DFT results

Q: What does G0W0 with the Bethe-Salpeter equation (from r2SCAN) give for tetragonal Li$_2$CaSiO$_4$ (#121) (remark: estimated for the indirect exciton, with the direct one at 8.27 eV)?
A: The calculated optical bandgap at the G0W0/BSE level is 7.79 eV.

Q: What does r2SCAN+rVV10 give for tetragonal intermetallic Ti$_2$VIn (#123)?
A: The atomic volume is 17.2 Å³/atom.

Q: What does HSE06 give for CdAl2Se4 (Fd-3m)?
A: The calculated direct band gap is 2.52 eV.
In experiments on CdAl2Se4 (I-4), the band gap is 3.08 eV (13 K, optical energy gap).

Task: estimate the r2SCAN+rVV10 result for a (110)-oriented surface of alacranite (As$_8$S$_9$) (#13).
Answer: surface energy per unit area 0.15 J/m²

Task: estimate the PBE0 result for monoclinic hafnium tin oxide HfSnO$_4$ (#13).
Answer: calculated direct band gap 6.05 eV, volumetric mass density 8.29 g/cm³ and E$_{compound}$ − E$_{competing}$ phases 28 meV/atom

Task: estimate the HSE06 result for orthorhombic barium yttrium copper selenide BaYCuSe$_3$ (#63).
Answer: calculated direct band gap 2.12 eV, volumetric mass density 5.61 g/cm³ and E$_{compound}$ − E$_{competing}$ phases -55 meV/atom

Q: What does r2SCAN give for antifluorite Rh$_2$As?
A: The incompressibility is 211 GPa.

Q: What does r2SCAN+rVV10 give for pyrite-type RuS$_2$?
A: The volumetric mass density is 6.19 g/cm³ and the cohesive energy E$_c$ is 5.02 eV/atom.
When it is measured, the density is 6 g/cm³ (laurite, pyrite type) and the cohesive energy is 4.88 eV per atom.

Q: What does r2SCAN give for hexagonal intermetallic Zr$_3$Ti$_2$Al$_3$ (#193)?
A: The magnetization M is 0.00 μB/atom.

Q: What does r2SCAN+D4 give for a (10$\bar{3}$)-oriented monoclinic Ge$_3$AsTe$_6$ surface (#11)?
A: The work function Φ is 4.66 eV.

Q: What does HSE06 give for BaCu2O2 (I41/amd)?
A: The calculated direct band gap is 2.61 eV, the calculated band gap in the presence of spin-orbit coupling is 2.57 eV, the volumetric mass density is 5.92 g/cm³ and the E$_{compound}$ − E$_{competing}$ phases is -51 meV/atom.

Task: estimate the r2SCAN, against HSE06's band edges result for V$_{Zn}$ in tetragonal zinc titanium oxide Zn$_2$TiO$_4$ (#95).
Answer: donor level below the CBM 3.29 eV, acceptor charge transition level referenced to the VBM 0.87 eV and depth of the defect's deepest level from the nearer band edge 0.87 eV